Calculated properties

KCaBr3 (potassium calcium bromide) (Cmcm) (-2.25% biaxial strain in the (001) plane, other dimensions held) was studied in HSE, where its lowest optical phonon at the zone centre (negative if imaginary) equals 40.37 cm⁻¹.
InGaAl2N4 (I-4) (+1.5% biaxial strain in the (001) plane) was studied in HSE, where its theoretical smallest direct gap equals 3.201 eV.
Within MS-PBEl, FePdRhGe (F-43m) is found to have an energy of formation of -0.32 eV per atom.
Within GGA-PBEsol, La2FeCoO6 (R-3) (remark: without LO-TO splitting) is found to have a top optical phonon of 597 cm⁻¹.
Within r2SCAN+rVV10, Sc2CH2 (P-3m1) (+1% biaxial strain in the (0001) plane, other dimensions held) is found to have a theoretical band gap of 0.00 eV.
Within r2SCAN+D3(BJ), Hg4Br3Cl3I2 (Fmm2) (remark: doubtful: the cell and its end members may not have kept one structure) is found to have an energy of mixing from Hg2Br3I and Hg2Cl3I in the Pmm2 structure of 4.349 meV/atom.
Hf2GeSb3 (P-4m2) was studied in HSE, where its energy of formation equals -0.54 eV per atom.
Within optB86b-vdW, TiTa3Zr2N6 (titanium tantalum zirconium nitride) (R32) is found to have a density of states within about 0.4 eV of the Fermi level of 0.396 states/eV per atom.
Within LC-ωPBE, GeO (P2_13) is found to have a volume of 13.9 Å³ per atom.
La2OTeS (Ima2) was studied in MACE-MPA-0 (machine-learned potential), where its volume equals 25.4 Å³ per atom.
Within r²SCAN, NbTaSrBa3S9 (P3m1) is found to have an energy of formation of -1.81 eV per atom.
Rb2ScInIBr5 (P1) was studied in r²SCAN (remark: doubtful), where its hole mass (harmonic mean over directions) equals 0.871 m_e.
NaLuO2 (sodium lutetium oxide) (P6_3/mmc) (at 4 GPa) was studied in WC, where its theoretical band gap equals 3.62 eV.
Within GGA-PBEsol, La2AuAl7 intermetallic (P4mm) (remark: doubtful: the average over energy may be far from the value at the Fermi level itself, and can even change the other way) is found to have a density of states within about 0.2 eV of the Fermi level of 0.399 states/eV per atom.
Within HSEsol+SOC, Sn3S2Se4 (P3m1) is found to have a theoretical band gap of 0.99 eV.
Within LDA (VWN), NiAg5 (Cmmm) (+0.75% biaxial strain in the (001) plane) is found to have a density of states within about 0.2 eV of the Fermi level of 0.391 states/eV per atom.
Within GW (G0W0@HSE06), AlCdAsSe (R3m) (on the lattice of ZnAlAsSe) is found to have a theoretical band gap of 3.05 eV.
When unstrained HfS3 (P21/m) is measured, the band gap is 1.95 eV. HfS3 (hafnium sulfide) (P2_1/m) (+3% uniaxial strain along [100]) was studied in HSE06+D3, where its theoretical band gap equals 1.87 eV.
Within MACE-MPA-0 (machine-learned potential), Al2CO (P-4m2) is found to have an elastic constant C44 of 113.8 GPa, a Poisson's ratio (Hill average) of 0.273, a longitudinal speed of sound in a polycrystal of 9.926 km/s, a transverse speed of sound in a polycrystal of 5.544 km/s and an elastic Debye temperature of 819.4 K.
In the lab, Cu3N (cubic anti-ReO3, Pm-3m) shows a highest zone-centre phonon of 629.1 cm⁻¹ (film, FTIR reflectivity and transmissivity). cubic Cu3N (+1.6% biaxial strain in the (110) plane) was studied in MACE-MPA-0 (machine-learned potential) (remark: without LO-TO splitting), where its top optical phonon equals 602 cm⁻¹.
Within SG4, RuPdSi2 (ruthenium palladium silicide) (P4/mmm) (remark: without LO-TO splitting) is found to have a top optical phonon of 409 cm⁻¹.
B2NAs (P-4m2) (+1.6% uniaxial strain along [001]) was studied in GGA-PBEsol (remark: without LO-TO splitting), where its top optical phonon equals 827 cm⁻¹.
Within optB88-vdW, Sc2Co3Ga (R-3m) (-1% uniaxial strain along [1-100]) is found to have a theoretical band gap of 0.00 eV.
Mo6PtAg intermetallic (Pm-3) was studied in GGA-PBEsol, where its resistivity at 300 K equals 47.4 μΩ cm.
Ba3PtAu2As3 (barium platinum gold arsenide) (R32) was studied in PET-OMat-S (machine-learned potential), where its lowest optical phonon at the zone centre (negative if imaginary) equals 56.09 cm⁻¹.
Experimentally, unstrained ZnS (zincblende, F-43m) has a band gap of 3.7 eV (300 K). Within r²SCAN, cubic ZnS (+2% uniaxial strain along [001]) is found to have a theoretical smallest direct gap of 2.642 eV.
BaPt2Li4 intermetallic (I4/mmm) was studied in mBEEF, where its volume equals 17.0 Å³ per atom.
Within LDA, Zn2PbGeP4 (I-4) is found to have a volume of 20.8 Å³ per atom.
Within r²SCAN, CsNa2LaI6 (cesium sodium lanthanum iodide) (R3) is found to have a static permittivity of 6.8.
Within PET-MAD-S 1.6 (machine-learned potential), B2NP (I-42d) is found to have a lowest optical phonon at the zone centre (negative if imaginary) of 408.7 cm⁻¹, a mean lattice thermal conductivity at 300 K of 173.6 W/(m K), a lattice thermal conductivity across the c axis at 300 K of 181.7 W/(m K), a lattice thermal conductivity along the c axis at 300 K of 157.5 W/(m K) and a mean lattice thermal conductivity at 300 K with a single isotope of each element of 185.2 W/(m K).
Within r²SCAN, BaHfS3 (barium hafnium sulfide) (Cmmm) is found to have an energy of formation of -2.11 eV per atom.
Within PBEsol+DMFT, VWTi2Si4 (vanadium tungsten titanium silicide) (Pmm2) is found to have a largest lasting moment of a d shell in the paramagnet of 0.285 μB, a largest instantaneous moment of a d shell of 1.887 μB and a mass enhancement of the quasiparticles of 1.191.